First-principles data

1. CdZnTe2 (P3m1): DFT (PBE) atomic volume 32.8 Å3/atom
2. PdSe2 (Pa-3): r2SCAN meta-GGA atomic volume 20.2 Å3/atom; vs experiment: PdSe2 (Pbca): volume 21.20 Å³/atom (diffraction)
3. IrMoO₅ (Amm2, No. 38): DFT (PBE) atomic volume 13.3 Å3/atom
4. MoW₂ (Cmmm, No. 65): DFT (PBE) atomic volume 16.0 Å3/atom
5. In₃Li (Pm3̄m, No. 221): PET-OMat-S (machine-learned potential) atomic volume 24.0 Å3/atom
6. Cu₃In₂O₆Sc (C2/m, No. 12): SevenNet-0 (machine-learned potential) atomic volume 13.9 Å3/atom
7. beta-tungsten diphosphide: DFT (PBEsol) atomic volume 14.5 Å3/atom; vs experiment: volume 14.64 Å³/atom (diffraction)
8. ordered GaP₀.₂₅Sb₀.₇₅ (Amm2, No. 38): DFT-LDA atomic volume 25.6 Å3/atom